[DFT-PBE] W₂MoSi₆ [C222, orthorhombic], under biaxial strain of +1% in the (001) plane: unit-cell parameter a = 4.659 Å, lattice constant b = 8.078 Å, lattice constant c = 6.589 Å, mass density = 8.465 g/cm³, avg. NN distance rNN = 2.567 Å, minimum distance from W to its nearest neighbors = 2.583 Å
[rev-vdW-DF2] AlBP2 [C2/m], +1% uniaxial strain along [010]: unit-cell parameter a = 24.05 Å, lattice constant b = 3.413 Å, lattice constant c = 6.019 Å, mass density = 2.719 g/cm³, avg. NN distance rNN = 2.039 Å, minimum distance from B to its nearest neighbors = 1.767 Å
[DFT-PBEsol] V3Mn3Sn2 [Pm]: unit-cell parameter a = 5.318 Å, lattice constant b = 4.262 Å, lattice constant c = 5.411 Å, mass density = 8.222 g/cm³, avg. NN distance rNN = 2.418 Å, β angle of the conventional unit cell = 113.9 degrees
[DFT-PBE] Fe₇Ni [Im3̄m, cubic]: unit-cell parameter a = 5.697 Å, mass density = 8.077 g/cm³, avg. NN distance rNN = 2.467 Å, minimum distance from Fe to its nearest neighbors = 2.467 Å, maximum first-shell Fe–neighbour separation r_max = 2.467 Å
[DFT-PBEsol] sinoite (Si₂N₂O): unit-cell parameter a = 8.956 Å, lattice constant b = 5.530 Å, lattice constant c = 4.878 Å, mass density = 2.755 g/cm³, avg. NN distance rNN = 1.678 Å [measured: a = 8.891, b = 5.478, c = 4.83 Å (diffraction, on the paper's own axes), density = 2.81 g/cm³ (orthorhombic, theoretical (full) density)]
[DFT-PBEsol] HgTe [P3₂21, trigonal]: unit-cell parameter a = 4.511 Å, lattice constant c = 10.16 Å, mass density = 9.134 g/cm³, avg. NN distance rNN = 2.737 Å, minimum distance from Te to its nearest neighbors = 2.737 Å, maximum first-shell Te–neighbour separation r_max = 2.737 Å [measured: HgTe (zincblende, F-43m): density = 8.076 g/cm³ (300 K)]
[r2SCAN+D3(BJ)] In₃GaSe₃S [P3m1, trigonal], under biaxial strain of +1% in the (0001) plane: unit-cell parameter a = 3.951 Å, lattice constant c = 16.52 Å, mass density = 5.079 g/cm³, avg. NN distance rNN = 2.577 Å, minimum distance from In to its nearest neighbors = 2.540 Å, maximum first-shell In–neighbour separation r_max = 2.788 Å
[DFT-r2SCAN] 4H diamond (C) [P6₃/mmc, hexagonal]: unit-cell parameter a = 2.512 Å, lattice constant c = 8.287 Å, mass density = 3.523 g/cm³, avg. NN distance rNN = 1.540 Å [measured: C (pyrolytic carbon): density = 2.21 g/cm³]
[DFT-PBE] IrCo₂Ni [P4/mmm, tetragonal], at p = 8 GPa: unit-cell parameter a = 2.574 Å, lattice constant c = 6.975 Å, mass density = 13.25 g/cm³, avg. NN distance rNN = 2.491 Å, minimum distance from Ir to its nearest neighbors = 2.574 Å, maximum first-shell Ir–neighbour separation r_max = 2.579 Å
[DFT-PBEsol] Sn₃S₄Se₂, two-dimensional crystal: unit-cell parameter a = 3.700 Å, lattice constant b = 19.20 Å, avg. NN distance rNN = 2.600 Å, height difference Δz between the highest and lowest atoms = 3.110 Å, minimum distance from Se to its nearest neighbors = 2.680 Å, maximum first-shell Se–neighbour separation r_max = 2.695 Å
[DFT-PBE] Mg₃N₂O₈ [P2₁/c, monoclinic], uniaxial strain ∥ [001]: +2%: unit-cell parameter a = 4.677 Å, lattice constant b = 8.379 Å, lattice constant c = 8.764 Å, mass density = 2.645 g/cm³, avg. NN distance rNN = 1.534 Å, minimum distance from Mg to its nearest neighbors = 1.999 Å
[DFT-PBEsol] ordered Ge₀.₂₅Si₀.₇₅ [P4̄m2, tetragonal]: unit-cell parameter a = 3.880 Å, lattice constant c = 5.484 Å, mass density = 3.155 g/cm³, avg. NN distance rNN = 2.368 Å
[DFT-r2SCAN] Ge₈S₃Se₂Te₃ [C2/m, monoclinic]: unit-cell parameter a = 26.83 Å, lattice constant b = 4.018 Å, lattice constant c = 7.066 Å, mass density = 5.340 g/cm³, avg. NN distance rNN = 2.635 Å, β angle of the conventional unit cell = 95.96 degrees
[DFT-PBE] TmHoMnB₂ [Pnma, orthorhombic]: unit-cell parameter a = 6.508 Å, lattice constant b = 5.124 Å, lattice constant c = 10.12 Å
[DFT-PBEsol] MnFePd₃Ni₃ [Pmmm, orthorhombic], at p = 1.5 GPa: unit-cell parameter a = 3.650 Å, lattice constant b = 3.685 Å, lattice constant c = 7.399 Å, mass density = 10.11 g/cm³, avg. NN distance rNN = 2.539 Å, minimum distance from Pd to its nearest neighbors = 2.532 Å
[DFT-PBE] GeSi₂ [Cm, monoclinic], uniaxial strain ∥ [001]: +1.5%: unit-cell parameter a = 14.56 Å, lattice constant b = 3.914 Å, lattice constant c = 9.518 Å, mass density = 3.288 g/cm³, avg. NN distance rNN = 2.395 Å, minimum distance from Si to its nearest neighbors = 2.365 Å
[DFT-PBEsol] L12 TaCo₃ [Pm3̄m, cubic]: unit-cell parameter a = 3.587 Å, mass density = 12.87 g/cm³, avg. NN distance rNN = 2.537 Å [measured: a = 3.647 Å (295 K), density = 12.25 g/cm³ (α, Cu3Au type, X-ray density, metastable phase, X-ray diffraction)]
[DFT-PBEsol] NiAs-type MoN [P63/mmc]: unit-cell parameter a = 2.830 Å, lattice constant c = 5.647 Å, mass density = 9.320 g/cm³, avg. NN distance rNN = 2.160 Å [measured: MoN (hexagonal): density = 9.2 g/cm³ (298 K)]
[PBE+U] Fe₃Ta₄O₁₃ [Cm, monoclinic]: unit-cell parameter a = 12.96 Å, lattice constant b = 7.431 Å, lattice constant c = 7.508 Å, β angle of the conventional unit cell = 124.3 degrees
[DFT-PBEsol] Sr₃Zr₃In₂N₂ [P4̄m2, tetragonal], under biaxial strain of -1.2% in the (001) plane: unit-cell parameter a = 4.717 Å, lattice constant c = 9.630 Å, mass density = 6.154 g/cm³, avg. NN distance rNN = 2.510 Å, minimum distance from In to its nearest neighbors = 3.198 Å, maximum first-shell In–neighbour separation r_max = 3.552 Å
[DFT-PBEsol] LaPdCu4 [R3m], at 12 GPa: unit-cell parameter a = 4.854 Å, lattice constant c = 12.59 Å, mass density = 9.687 g/cm³, avg. NN distance rNN = 2.557 Å, minimum distance from La to its nearest neighbors = 2.847 Å, maximum first-shell La–neighbour separation r_max = 3.061 Å
[DFT-PBE] Pb₂ZrTiO₆ [P4mm, tetragonal], uniaxial strain ∥ [001]: -1%: unit-cell parameter a = 5.686 Å, lattice constant c = 4.389 Å, mass density = 7.601 g/cm³, avg. NN distance rNN = 2.050 Å, minimum distance from Pb to its nearest neighbors = 2.539 Å, maximum first-shell Pb–neighbour separation r_max = 2.539 Å
[DFT-PBE] Zn₂GaSi [Fm3̄m, cubic], at p = 4 GPa: unit-cell parameter a = 6.332 Å, mass density = 5.979 g/cm³, avg. NN distance rNN = 2.742 Å, minimum distance from Zn to its nearest neighbors = 2.742 Å, maximum first-shell Zn–neighbour separation r_max = 2.742 Å, (V − V0)/V0 = -5.388 %
[DFT-PBE] In₂O₃ [Pbcn, orthorhombic]: unit-cell parameter a = 8.086 Å, lattice constant b = 5.593 Å, lattice constant c = 5.685 Å, mass density = 7.172 g/cm³, avg. NN distance rNN = 2.171 Å, minimum distance from In to its nearest neighbors = 2.165 Å [measured: a = 7.929, b = 5.482, c = 5.59 Å (powder, on the paper's own axes); In2O3 (D5_3, Ia-3): density = 7.179 g/cm³]